Calculated properties

Formula	Space group	System	Functional	Remark	Result	measured
rhombohedral BiFeO3	R3c	-	HSEsol, Reuss's bound, as under hydrostatic pressure	-	bulk modulus 111 GPa	bulk modulus = 100 GPa (powder, synchrotron XRD in a diamond anvil cell at room temperature)
K2 Pd1 Se10	#55	-	r2SCAN-L	-	formation energy -0.44 eV per atom	-
antiferroelectric potassium cyanide	-	-	HSE06	-	volume 23.1 Å³ per atom	-
Bi6Cu3S10I	Pnma	on the r2SCAN structure	CAM-B3LYP	-	calculated band gap 3.83 eV	-
zirconium silicon sulfide	#129	-	BLYP	without LO-TO splitting	highest zone-center phonon frequency 317 cm⁻¹	highest zone-centre phonon = 347 cm⁻¹ (tetragonal PbFCl-type, single crystal, 300 K, Raman spectroscopy)
Co2B	I4/mcm	-	vdW-DF3-opt2	-	spin moment of Co 0.99 μB	ordered moment = 0.8 μB (tetragonal CuAl2-type, for Co)
hcp terbium	#194	-	LAK	-	volume 34.9 Å³ per atom	volume = 32.13 Å³/atom (diffraction)
anatase titanium dioxide	#141	-	revPBE	-	formation energy -2.89 eV per atom	formation enthalpy = -940 kJ/mol (anatase, 298 K)
Co3 Lu1	#166	-	HSEsol	-	net magnetic moment 1.14 μB per atom	-
C15 CaAl2	Fd-3m	-	optB88-vdW	-	formation energy -0.41 eV per atom	formation enthalpy = -100 kJ/mol
L12 ZrRh3	-	-	r2SCAN	-	cohesive energy 6.22 eV per atom	-
bismuth telluroiodide	#156	based on the r²SCAN-rVV10 crystal structure	r2SCAN with spin-orbit coupling	by independent particles and with the shift to HSE06's gap, at long wavelengths	refractive index 3.84; birefringence 0.673	-
S3 Sn1 Tl2	#12	-	vdW-DF2	-	lattice constant a 24.011 Å; lattice constant b 4.053 Å; lattice constant c 7.737 Å; cell angle β 91.88 degrees	-
Pd2HfGa	Fm-3m	-	HSE06	-	formation energy -0.86 eV per atom	-
Gd3Ga5O12	Ia-3d	-	rVV10	-	volume 12.4 Å³ per atom	volume = 11.87 Å³/atom (diffraction)
rock-salt strontium selenide	-	-	OFR2	-	formation energy -2.18 eV per atom	formation enthalpy = -385.8 kJ/mol (298 K)
CaWO4	I41/a	-	r2SCAN+D4	-	calculated band gap 4.60 eV	-
B33 ZrPt	-	-	HSE06	-	volume 18.9 Å³ per atom	ZrPt (Pm-3m): volume = 18.13 Å³/atom (diffraction)
alpha-BeCl2	Ibam	-	HSE06	-	formation energy -1.55 eV per atom	formation enthalpy = -489.9 kJ/mol (α', 298 K)
Ba2 Hg1 S5	#62	-	r2SCAN	-	lattice constant a 12.243 Å; lattice constant b 8.720 Å; lattice constant c 8.424 Å	a = 12.19, b = 8.677, c = 8.371 Å (293 K, diffraction, on the paper's own axes)
Hf2SnC MAX phase	P63/mmc	-	rVV10	-	bulk modulus 137 GPa	bulk modulus = 169 GPa (MAX phase)
europium titanate	#221	-	LDA	-	elastic constant C33 403 GPa; elastic constant C44 97.4 GPa; elastic constant C66 97.4 GPa	C44 = 116.3 GPa (cubic perovskite, single crystal, 288 K, resonant ultrasound spectroscopy)
K1 P3 Si2	#15	-	HSE06+D3	-	calculated least direct gap 1.73 eV	-
EuZnGeS4	Fddd	-	PBE	-	formation energy -0.96 eV per atom	-